DFT results

Calculations on Ag4SO [P-43m] with PBE yield an E_f of -0.09 eV per atom.
Calculations on a P_{Te} center (site 1 of 3) in ordered Sb₂Se₁.₅Te₁.₅ [Pm] (1 out of 12) with LDA (remark: doubtful: it includes the strain energy of another functional's geometry) yield a ΔE_sub of 0.76 eV.
Calculations on PbCd₂S₃ (100) [Imm2] (8.4-Å-thick slab) with PBEsol yield a surface formation energy of 0.30 J/m².
With LDA, we obtain for the (110) facet of In₂Si₂O₇ (indium disilicate) [C2/m] (5.1-Å-thick slab) a mean NN distance of 1.707 Å, an extent of the slab's atomic coordinates along the surface normal of 4.146 Å and a shortest interatomic contact of 1.625 Å.
Calculations on FeRu [P4/mmm] with PBEsol (remark: doubtful) yield an enthalpy of mixing ΔH_mix with respect to pure Fm3̄m ruthenium and Fm3̄m iron of 47.38 meV atom⁻¹.
With PBEsol, we obtain for ordered Zn₀.₇₅Cd₀.₂₅S [P4̄3m] a computed band gap E_g of 1.87 eV. Experiment gives Zn0.75Cd0.25S (alloy, P63mc) a band gap of 3.2 eV (film, optical absorption).
With PBE, we obtain for PdPtTe₂ (112̄0) [R3m] (4.0-Å-thick slab) an ionization potential of 5.20 eV.
With PBE+D3(BJ), we obtain for MoSeTe [P6₃mc] (remark: without LO-TO splitting) a maximum zone-center phonon frequency (no LO-TO splitting) of 321 1/cm.
Calculations on Co₂HfSi₂ (100) [I4/mmm] (9.3-Å-thick slab) with PBE yield a work function Φ of 4.57 eV.
With revPBE+D3(BJ), we obtain for the (100) surface of θ-Al2O3 [C2/m] (11.5 Å film) an ionization potential of 6.96 eV.
Calculations on ordered ZnS₀.₆Se₀.₂Te₀.₂ [Imm2] with PBEsol+D3(BJ) (remark: doubtful: it includes the strain energy of another functional's geometry) yield an E_f of -0.59 eV per atom.
With PBE, we obtain for YCoGa₅ [P4/mmm] an a-axis length of 4.229 Å and a lattice constant c of 6.834 Å. Measurements on it find a = 4.213, c = 6.793 Å (HoCoGa5-type tetragonal, single crystal, 296 K, single-crystal X-ray diffraction).
Calculations on a sheet of BN (boron nitride) [Fmm2] (3 monolayers) with r2SCAN+rVV10 yield a CBM depth below vacuum of 1.61 eV. Measurements on BN (cubic, F-43m) find an electron affinity of -0.3 eV.
Calculations on molybdenum-site vanadium in W₂MoN₃ [Cm] (1 out of 6) with r2SCAN+D3(BJ) yield a density of electronic states g(E) within roughly 0.4 eV on either side of the Fermi level of 0.502 states/eV per atom.
With PBE+D3(BJ), we obtain for a sheet of Re₃Te₂Se₂Br [P1̄] (2 monolayers) an ionization potential of 5.72 eV.
With PET-OMAD-S (machine-learned potential), we obtain for cubic niobium carbide a bulk modulus of 265 GPa. Measurements on NbC (Fm-3m) find a bulk modulus of 296 GPa.
With PBE, we obtain for a B_{C} center (next to 3 Nb and 3 Ti) in TiNb₃Al₂C₂ [P3m1] (1 out of 8) an a-axis length of 3.108 Å, a lattice constant c of 13.92 Å, a doped-site bond distance d_avg, averaged over the 6 nearest neighbours of 2.194 Å and a volumetric strain based on volume per atom of 0.710 %.
With PET-OMAD-S+D3(BJ) (machine-learned potential), we obtain for ordered Sc₀.₇₅In₀.₂₅N [C2/m] a mean atomic volume of 11.2 Å³ per atom.
With PBEsol, we obtain for a neutral V_{Mg} center in MgMn₃Te₄ [P4̄m2] (32-atom supercell) (remark: doubtful: the moment doesn't fit the electron count, so bands are partly filled on this k-mesh) a net μ_spin per cell of 1.408 Bohr magnetons and a maximum atom-resolved spin moment of 4.031 Bohr magnetons.
Calculations on a Si_{Al} center in AlNbO₄ (aluminum niobate) [Pnc2] (1 out of 4) with PBEsol yield a computed largest eigenvalue gap in the neighborhood of the Fermi level of 2.721 eV and a computed energy of the lowest unoccupied state relative to the highest occupied state of 0.000 eV.
Calculations on a neutral V_{In} center in YSc₂InN₄ [P4mm] (32-atom supercell, referenced to the pure elements) with PBE yield an energy of formation of 3.80 eV.
Calculations on TaWMo₁₀ [I4/mmm] with optB88-vdW (remark: doubtful: it includes the strain energy of another functional's geometry) yield an E_f of -0.03 eV per atom.
Calculations on a Cd_{Al} center in delafossite copper aluminum oxide [R3̄m] (1 out of 7) with WC yield a net μ_spin per cell of 0.999 Bohr magnetons and a maximum atom-resolved spin moment of 0.111 Bohr magnetons.
With LAK, we obtain for a neutral Hfᵢ center in ordered Hf₀.₅Zr₀.₅O₂ [I4₁/a] (24-atom supercell) a computed largest eigenvalue gap in the neighborhood of the Fermi level of 2.833 eV and a computed energy of the lowest unoccupied state relative to the highest occupied state of 0.925 eV.
With r2SCAN, we obtain for a neutral Si_{Ti} center (next to 3 Ge and 7 Si) in ordered TiGe₀.₅Si₁.₅ [C2] (36-atom supercell) a density of electronic states g(E) within roughly 0.4 eV on either side of the Fermi level of 0.378 states/eV per atom.
With PBE+D3(BJ), we obtain for Sn₅ZnO₆ [Pmm2] a mean atomic volume of 17.5 Å³ per atom.
Calculations on a Bi_{Ti} center in ordered Zr₀.₅Ti₀.₅O₂ [I4̄m2] (biaxial ε_∥ = -1% on (001), doping level 1/5) with PBE (remark: doubtful: it includes the strain energy of another functional's geometry) yield a ΔE_sub of 7.18 eV.
Calculations on a neutral Cuᵢ center in ZrS₂ (zirconium disulfide) [P3̄m1] (biaxial ε_∥ = -4.5% on (0001), 27 atoms/cell) with PBE+D3(BJ) yield a computed largest eigenvalue gap in the neighborhood of the Fermi level of 0.201 eV and a computed energy of the lowest unoccupied state relative to the highest occupied state of 0.000 eV. Experiment gives undoped ZrS2 (1T, P-3m1) a band gap of 1.7 eV.
Calculations on a (001) film of AlAs (aluminum arsenide) (about 8 Å thick, with antimony in place of the outermost aluminum) with LDA yield a density of electronic states g(E) within roughly 0.2 eV on either side of the Fermi level of 0.403 states/eV per atom.
Calculations on NiAs-type nickel bismuthide (101̄0) (14.2-Å-thick slab) with r2SCAN (remark: doubtful: the k-mesh, or the interpolation on it, may be too coarse) yield a density of electronic states g(E) within roughly 0.2 eV on either side of the Fermi level of 0.687 states/eV per atom.
Calculations on GaAl₂P₂As (112̄0) [P3m1] (7.8-Å-thick slab) with revPBE+D3(BJ) (remark: doubtful: it includes the strain energy of another functional's geometry) yield a surface formation energy of 1.14 J/m².
With WC, we obtain for GdCoNi₄ [Cmmm] a magnetic moment per atom of 1.60 μB per atom.